Calculated properties

Calculations on the (010) surface of CaTa2O6 (C2/m) (5.7 Å film) with MACE-MPA-0+D3(BJ) (machine-learned potential) yield a γ_surf of 1.15 J/m^2. With r2SCAN, we obtain for the (112̄0) surface of CaLa₂Ir (R3̄m, no. 166) (slab thickness = 8.3 Å) a γ_surf of 0.81 J/m^2. Experimentally, Ti2Co (Fd-3m) has a volume of 12.70 Å³/atom (diffraction). With EAM (force field), we obtain for Ti₂Co (I4/mmm, no. 139) an average volume per atom of 15.4 A^3/atom. Calculations on MnFe3PdNi5 (Pmm2) with PBEsol yield a near-Fermi-level density of states (DOS, window half-width ≈ 0.4 eV) of 1.089 states/eV per atom, a degree of spin polarisation around EF of -13.65 %, a modulus of rigidity (Hill average) of 75.95 GPa, a Young's modulus (Voigt–Reuss–Hill average) of 188.0 GPa, a maximum phonon frequency at Γ (simulation cell) of 295.6 1/cm and a largest single-site spin moment (m_max) of 2.755 μ_B. With PBEsol, we obtain for Hf2Ta5NbC6 (R3m) (far pair) a near-Fermi-level density of states (DOS, window half-width ≈ 0.4 eV) of 0.421 states/eV per atom and a defect–defect interaction energy (negative if attractive) of -0.022 eV. Calculations on the (101̄0) surface of La₃IrNi₂Sn₃ (P6̄2m, no. 189) (slab thickness = 19.2 Å) with PBEsol yield a near-Fermi-level density of states (DOS, window half-width ≈ 0.2 eV) of 0.518 states/eV per atom. Calculations on a Fe-on-Bi substitution in Ti₄SnBiN₂ (P6̄m2, no. 187) (site fraction 1/4) with PBEsol yield a near-Fermi-level density of states (DOS, window half-width ≈ 0.4 eV) of 0.662 states/eV per atom, a degree of spin polarisation around EF of -3.84 % and a largest single-site spin moment (m_max) of 2.542 μ_B. With PBEsol, we obtain for the (110) surface of Heusler TmAg₂In (slab thickness = 9.7 Å) a work function of 3.45 eV. Calculations on the (001) surface of Rh₂Si (Pnma, no. 62) (slab thickness = 11.1 Å) with r2SCAN yield a γ_surf of 2.30 J/m^2. With r2SCAN+SOC, we obtain for the (112̄0) surface of CaHSBr (P6₃mc, no. 186) (slab thickness = 6.5 Å) a VBM depth below vacuum of 6.18 eV. Calculations on a sheet of In₂Ga₂S₃Se (Cm, no. 8) (2-layer stack) with PBEsol+D3+SOC (remark: doubtful) yield a VBM depth below vacuum of 6.01 eV. With r2SCAN+D3(BJ), we obtain for a N-on-O substitution (site 2 of 2) in LiLa₂AuO₂Te₂ (P4̄m2, no. 115) (site fraction 1/8) a substitution energy of 4.57 eV. Calculations on a neutral I vacancy (site 2 of 2) in Sn₃Br₂I₄ (P3̄m1, no. 164) (36-atom supercell) with r2SCAN+rVV10 yield a mean outward NN displacement Δr around the defect of -0.291 Å and a largest host-atom relaxation distance of 0.391 Å. Calculations on the neutral Se self-interstitial in CdHg₃SeTe₃ (Amm2, no. 38) (32-atom host supercell, chemical potentials taken from the elemental phases) with r2SCAN+rVV10 yield an energy of formation of 0.92 eV. Calculations on a (110) film of YSc₂Cu (roughly 8 angstroms thick, using the ordered phase's crystallographic axes, outermost scandium atoms replaced by hafnium) with HSE06 yield a theoretical band gap of 0.00 eV. Calculations on a Sc-on-Y substitution in Y₄PdGa₁₂ (Im3̄m, no. 229) (x_Sc = 12.5%) with PBEsol+DMFT yield a largest screened d-shell local moment in the paramagnetic phase of 0.006 μ_B and an instantaneous d-shell moment (maximum over sites) of 0.768 μ_B.